First-principles data

Pb2SiO4 in Pnma, at 7.5 GPa
functional: mTASK
theoretical minimum direct band gap: 4.645 eV

SO3 in P-42_1c, at 4 GPa
functional: LC-ωPBE
theoretical minimum direct band gap: 13.62 eV

Sr3GeH2 in Cmcm
functional: ωB97X
theoretical minimum direct band gap: 4.406 eV

C6H16Cu2N2O12 in P-1, at 1 GPa
functional: DD-RSH-CAM
theoretical minimum direct band gap: 1.425 eV

Sn3Pb2CdTe5Se in Cm
functional: DFT-HSE06
theoretical minimum direct band gap: 0.919 eV

ordered Mg0.5Cd0.25Zn0.25Te in Cm, -1.5% uniaxial strain along [001], other dimensions held
functional: DFT-PBEsol
theoretical minimum direct band gap: 1.416 eV

AlGa6N2As5 in Cm, on the lattice of Ga6AlN2P5
functional: DFT-r2SCAN
theoretical minimum direct band gap: 0.814 eV

C2HgN2Se2 in C2/m, on the lattice of C2HgN2S2
functional: HSE06+D3
theoretical minimum direct band gap: 3.165 eV
orientationally averaged effective hole mass (harmonic average): 0.906 m_0

C6F6 in P2_1/c
functional: HSE06+D3(BJ)
theoretical minimum direct band gap: 4.720 eV

PtI2Br in C2/c, -1% biaxial strain in the (001) plane
functional: r2SCAN0
theoretical minimum direct band gap: 1.834 eV

In4N3P in Cm
functional: DFT-HSE06
theoretical minimum direct band gap: 0.212 eV

GaCd2AgS4 in I-42m
functional: SCAN+rVV10
theoretical minimum direct band gap: 1.316 eV
lab value: GaCd2AgS4 (Pmn21): band gap 2.28 eV (single crystal, 297 K, optical absorption edge)

C18H10Cl2O2S2 in P-1
functional: HSE06+D3(BJ)
theoretical minimum direct band gap: 2.049 eV
lab value: optical gap 2.08 eV (295 K, optical spectroscopy)

β-WO3 in Pbcn
functional: r2SCAN+SOC
theoretical minimum direct band gap: 1.843 eV
lab value: WO3 (P21/c): smallest direct gap 3.5 eV (direct optical gap, photoelectrochemical)

Ga3AlSe3S in P3m1, at 3 GPa
functional: HSE06+D3(BJ)
theoretical minimum direct band gap: 2.280 eV
median energy of optical transitions: 6.042 eV

NiSrP6 in C2/m, on the lattice of SrPdP6
functional: DFT-HSE06
theoretical minimum direct band gap: 0.647 eV

Sb7O5F11 in C2, at 2.5 GPa
functional: GW (G0W0 from HSE06)
theoretical minimum direct band gap: 5.872 eV

Li3AsO4 in P-43n, +3% biaxial strain in the (001) plane
functional: DFT-HSE06
theoretical minimum direct band gap: 5.859 eV
median energy of optical transitions: 12.40 eV
E(ε) − E(0): 7.047 meV per atom
half-trace of the in-plane stress tensor (compression negative): 3.803 GPa

HfY2O5 in Cmcm, +1.2% biaxial strain in the (001) plane
functional: PBE0@PBE
theoretical minimum direct band gap: 6.654 eV

W2BiCuO8 in P1, at 10 GPa
functional: evGW0@PBEsol
theoretical minimum direct band gap: 1.149 eV
lab value: W2BiCuO8 (P1) at ambient pressure: smallest direct gap 1.91 eV (powder, UV-visible absorption)

HfTe2 in P6_3mc, +1.6% biaxial strain in the (0001) plane, other dimensions held
functional: HSE06+D3(BJ)
theoretical minimum direct band gap: 1.140 eV

C4H4O2 in P2_1, +1% biaxial strain in the (001) plane
functional: rVV10
theoretical minimum direct band gap: 3.399 eV

LiAlO2 in P63/mmc, at 12 GPa
functional: M05-2X
theoretical minimum direct band gap: 9.062 eV

C18H16S2 in P2_1/c, at 4.5 GPa
functional: SCC-DFTB+LJ (tight binding)
theoretical minimum direct band gap: 2.467 eV